DFT results

We ran DFT-PBEsol on Ti3Mo2WB6 (C2) (remark: without LO-TO splitting) and found that its highest phonon wavenumber at q = 0 (without LO–TO splitting) is 730 cm⁻¹.
We ran DFT-PBEsol on ordered Si₀.₅Sn₀.₅ (Cm) (at p = 1.5 GPa) (remark: without LO-TO splitting) and found that its highest phonon wavenumber at q = 0 (without LO–TO splitting) is 464 cm⁻¹.
When Y2CuZnAs2O2 (P-4m2) (+0.8% biaxial strain in the (110) plane) is calculated with DFT-r2SCAN (remark: without LO-TO splitting), the highest phonon wavenumber at q = 0 (without LO–TO splitting) is 538 cm⁻¹.
We ran DFT-PBEsol on InSTe (Cmcm) (at p = 4.5 GPa) (remark: without LO-TO splitting) and found that its highest phonon wavenumber at q = 0 (without LO–TO splitting) is 263 cm⁻¹.
We ran DFT-PBEsol on Na2SrOsO6 (Fm-3m) (remark: without LO-TO splitting) and found that its highest phonon wavenumber at q = 0 (without LO–TO splitting) is 867 cm⁻¹.
When CN₂Nb₃ (Amm2) is calculated with MACE-MPA-0 (machine-learned potential) (remark: without LO-TO splitting), the highest phonon wavenumber at q = 0 (without LO–TO splitting) is 590 cm⁻¹.
When Se₂TaTe₂W (P3m1) ((0001)-plane biaxial strain: +1%, cell clamped out of plane) is calculated with r2SCAN+rVV10 (remark: without LO-TO splitting), the highest phonon wavenumber at q = 0 (without LO–TO splitting) is 269 cm⁻¹.
We ran DFT-r2SCAN on bismuth niobate (Cmc2₁) (+2.25% [010] uniaxial strain) (remark: without LO-TO splitting) and found that its highest phonon wavenumber at q = 0 (without LO–TO splitting) is 881 cm⁻¹. Experimentally, unstrained BiNbO4 (Pnna) has a highest zone-centre phonon of 894 cm⁻¹ (powder, Raman scattering at room temperature).